Calculated properties

According to GGA-PBEsol, Ir2SnGe [P-3m1] (4 + 4 superlattice) has a cell volume per atom of 17.7 Å3/atom.

According to GGA-PBEsol, Hf2Zr2RuRh3 [Cm] (2 + 2 superlattice) has a cell volume per atom of 17.3 Å3/atom.

According to PET-OMat-S (machine-learned potential), CeAgGe [P63mc] has a cell volume per atom of 23.1 Å3/atom. Experiment gives it a volume of 22.98 Å³/atom (diffraction).

At the r2SCAN meta-GGA level, VRh [P4/mmm] shows a cell volume per atom of 13.4 Å3/atom. Experimentally, VRh (P4/mmm) has a volume of 13.58 Å³/atom (diffraction).

At the DFT-LDA level, Na2SiO3 [#36] shows a cell volume per atom of 12.2 Å3/atom. Measurements on it find a volume of 12.58 Å³/atom (diffraction).

At the r2SCAN+rVV10 level, NiCoZr2Ge2 [#14] (periodic 2/2 multilayer) shows a cell volume per atom of 15.3 Å3/atom.

According to GGA-PBEsol, Co3NiSr4 [#25] has a cell volume per atom of 24.6 Å3/atom.

According to HSE06 hybrid DFT, Ba2Pt2InSnGe4 [P4mm] (2 + 2 superlattice) has a cell volume per atom of 23.4 Å3/atom.

According to SevenNet-0 (machine-learned potential), Hf2O [#164] has a cell volume per atom of 15.0 Å3/atom.

According to r2SCAN meta-GGA, AlB2 [#191] has a cell volume per atom of 8.5 Å3/atom.

At the SevenNet-l3i5 (machine-learned potential) level, CoRhMo2 [#123] shows a cell volume per atom of 13.8 Å3/atom.

According to GGA-PBEsol, 4H-ZnSe [P63mc] has a cell volume per atom of 22.4 Å3/atom. As measured, ZnSe (F-43m) has a volume of 22.76 Å³/atom (diffraction).